With r²SCAN, we obtain for MnTa3S8 (P63mc) an average partial charge on manganese by Bader partitioning of 1.32 e, an average partial charge on tantalum by Bader partitioning of 2.12 e and an average partial charge on sulfur by Bader partitioning of -0.96 e.
Calculations on CsAgCoCl4 (P21/m) with r2SCAN+U+rVV10 yield a total magnetic moment per atom of 0.00 Bohr magnetons per atom.
Calculations on Cs3ScSb2Te6 (C2/m) with r2SCAN+rVV10 yield a Sc–Te nearest-neighbor distance of 2.97 Å, a Sb–Te nearest-neighbor distance of 3.08 Å and a Cs–Te nearest-neighbor distance of 3.75 Å.
Calculations on K2NaMnCl6 (I4/m) with r2SCAN+U+rVV10 yield a total magnetic moment per atom of 0.40 Bohr magnetons per atom.
Calculations on NaSb2F7·H2O (P21/c) with r²SCAN yield a magnitude of e²qQ/h at the O site of 7.41 MHz and a highest nuclear quadrupole resonance frequency of oxygen of 1.99 MHz.
Calculations on Y4PtTe2Se (P2/m) with r2SCAN+rVV10 yield a volume-normalised absorption cross-section of a small spherical particle in water over 400–700 nm of 12 μm²/μm³ and a volume-normalised absorption cross-section of a small spherical particle in water over 700–1350 nm of 14 μm²/μm³.
Calculations on LaCoZn (C2/m) with r²SCAN yield a maximum sphere-projected spin moment of 1.33 μB.
With GW (G0W0@r2SCAN), we obtain for Bi2Ti2O7 (C2/m) a theoretical E_g^dir of 4.24 eV, a Z factor at the valence band edge of 0.77, a quasiparticle residue at the bottom of the conduction band of 0.81, a theoretical E_g^SOC of 3.84 eV and a theoretical lowest direct bandgap including spin-orbit interaction of 3.84 eV. Measurements on Bi2Ti2O7 (Fd-3m) find a band gap of 3.0 eV. Measurements on Bi2Ti2O7 (pyrochlore, Fd-3m) find a band gap of 2.8 eV (approximate).
Calculations on EuCuScS3 (Cmcm) with HSE yield a theoretical E_g^dir of 1.43 eV. Experimentally, it has a band gap of 1.63 eV (powder, diffuse reflectance).
With r²SCAN, we obtain for MoMnGaC (P63mc) a magnitude of e²qQ/h at the Mn site of 3.85 MHz, a highest nuclear quadrupole resonance frequency of manganese of 1.15 MHz, an electric field gradient V_zz at Ga of -11.3 ×10²¹ V/m², a Ga quadrupolar asymmetry parameter η_Q of 0.00, a magnitude of e²qQ/h at the Ga site of 46.6 MHz and a highest nuclear quadrupole resonance frequency of gallium of 23.3 MHz.
With r2SCAN+U, we obtain for CrV(PO4)2F2 (P-1) a shear modulus G of 45.5 GPa, an E-modulus of 111 GPa, a transverse contraction ratio of 0.22, a crystallographic density D_x of 3.36 g cm⁻³, a bulk modulus B of 64.3 GPa and an elastic anisotropy (universal index) of 3.5.
Calculations on LaIr2Al9 (I41/amd) with r²SCAN yield a plasma frequency ω_p of 2.49 eV, a √⟨v_F²⟩ of 3.20 ×10⁵ m/s, a λ × ρ_0 of 28.3 ×10⁻¹⁶ Ω m², a smallest intraband plasma frequency of 1.87 eV, a ħω_p (max) of 3.40 eV and a product of resistivity and electron mean free path along the most favourable axis of 16.3 ×10⁻¹⁶ Ω m².
Calculations on RuRh2Au (P4/mmm) with r²SCAN yield a ΔE_f of 0.07 eV per atom.
With r²SCAN, we obtain for TiTa2AlC2 (P63/mmc) a ΔE_f of -0.77 eV per atom.
Calculations on CaPd6In (P-6m2) with r²SCAN yield a Pd 4d orbital occupancy per atom of 9.5, a palladium 4d band centre (filled states only, Fermi level at zero) of -2.30 eV, an In 5s orbital occupancy per atom of 1.1, an indium 5s band centre (filled states only, Fermi level at zero) of -6.08 eV, an In 5p orbital occupancy per atom of 2.0 and an indium 5p band centre (filled states only, Fermi level at zero) of -3.34 eV.
Calculations on FeGeSbO6 (P42nm) with r2SCAN+U shifted to the HSE06 gap yield a direct absorption edge (α = 1 μm⁻¹) of 3.89 eV, a theoretical absorption onset relative to the band gap of 0.38 eV, a direct absorption edge (α = 10 μm⁻¹) of 4.10 eV, a direct optical absorption coefficient α at λ = 589 nm of 0.00 per μm and a photovoltaic efficiency limit of a 0.5 μm film from direct optical transitions of 0.1 %.
With r2SCAN+U+rVV10, we obtain for CsLiMnCl4 (P21/m) a theoretical band gap of 4.68 eV.
With r²SCAN, we obtain for MgRhPt2 (Cmmm) (remark: metallic, and in good metals electrons carry most of the heat) a Pugh ratio (K/G) of 2.07, a speed of longitudinal sound waves of 4.87 km/s, a transverse acoustic velocity of 2.64 km/s, a mean sound velocity v_m of 2.95 km/s, a characteristic Debye temperature Θ of 357 K and a κ_min of 0.94 W m⁻¹ K⁻¹.
Calculations on YMg6Cu6 (Immm) with r²SCAN yield an electric field gradient V_zz at Y of -1.55 ×10²¹ V/m² and an Y quadrupolar asymmetry parameter η_Q of 0.78.
With r2SCAN+U, we obtain for CsCeMo2O8 (P-3m1) a Cs 5p orbital occupancy per atom of 6.0, a cesium 5p band centre (filled states only, valence band top at zero) of -8.59 eV, a Ce 5d orbital occupancy per atom of 1.0, a cerium 5d band centre (filled states only, valence band top at zero) of -5.43 eV, a Ce 4f orbital occupancy per atom of 1.2 and a cerium 4f band centre (filled states only, valence band top at zero) of -0.32 eV.
With HSE, we obtain for Cs2AgSbBr6 double perovskite (Fm-3m) a theoretical E_g^dir of 2.67 eV, a theoretical E_g^SOC of 1.44 eV and a theoretical lowest direct bandgap including spin-orbit interaction of 2.61 eV. In the lab, Cs2AgSbBr6 (Fm-3m) shows a band gap of 1.64 eV (double perovskite, indirect).
With r²SCAN, we obtain for HfPd4Zn2Ga (P4/mmm) a plasma frequency ω_p of 5.62 eV, a √⟨v_F²⟩ of 6.42 ×10⁵ m/s, a λ × ρ_0 of 10.8 ×10⁻¹⁶ Ω m², a smallest intraband plasma frequency of 4.21 eV, a ħω_p (max) of 6.21 eV and a product of resistivity and electron mean free path along the most favourable axis of 9.28 ×10⁻¹⁶ Ω m².
Calculations on Sc6PSe5 (C2/m) with r²SCAN yield a Sc–P nearest-neighbor distance of 2.52 Å and a Sc–Se nearest-neighbor distance of 2.72 Å.
With r2SCAN+rVV10, we obtain for Sr2Pt2Sb (Immm) a real part of the dielectric function at 633 nm of 3.6 and an optical dielectric constant (imaginary part, 633 nm) of 17.
With r²SCAN, we obtain for NiPt5Cu4 (P4/mmm) a ΔE_f of -0.15 eV per atom.
With r2SCAN+rVV10, we obtain for GeAtBr (P3m1) an effective hole mass parallel to the ab plane of 1.2 m_0 and a c-axis hole effective mass of 1.2 m_0.
With r²SCAN, we obtain for VCu3Zn2 (P4/mmm) a mean Bader atomic volume of vanadium of 11.4 Å³, a mean Bader atomic volume of copper of 13.2 Å³ and a mean Bader atomic volume of zinc of 12.2 Å³.
With r²SCAN, we obtain for Hf3Ir2Ga3 (P-62m) an interband part of Im ε(ω) at a photon energy of 0.5 eV of 59, an interband part of Im ε(ω) at a photon energy of 0.75 eV of 58, an interband part of Im ε(ω) at a photon energy of 1 eV of 58, an interband part of Im ε(ω) at a photon energy of 1.25 eV of 49, an interband part of Im ε(ω) at a photon energy of 1.5 eV of 36 and an interband part of Im ε(ω) at a photon energy of 2 eV of 22.
Calculations on HfMnZn4 (F-43m) with r²SCAN yield an electric field gradient V_zz at Hf of 3.18 ×10²¹ V/m², a Hf quadrupolar asymmetry parameter η_Q of 0.00, a magnitude of e²qQ/h at the Hf site of 259 MHz, a highest nuclear quadrupole resonance frequency of hafnium of 55.5 MHz, an electric field gradient V_zz at Mn of 1.76 ×10²¹ V/m² and a Mn quadrupolar asymmetry parameter η_Q of 0.00.
Calculations on Ta3Mo2Au (P4/mmm) with r²SCAN yield a density of states at the Fermi level with spin-orbit coupling of 0.93 per eV per atom.
With r2SCAN+rVV10, we obtain for Na4Ce3PaSe8 (R-3m) a volume of 27.1 Å^3/atom.
Calculations on V6GaSn (Pm-3) with r²SCAN yield a magnitude of e²qQ/h at the Ga site of 4.82 MHz, a highest nuclear quadrupole resonance frequency of gallium of 2.41 MHz, an electric field gradient V_zz at Sn of 1.57 ×10²¹ V/m² and a Sn quadrupolar asymmetry parameter η_Q of 0.00.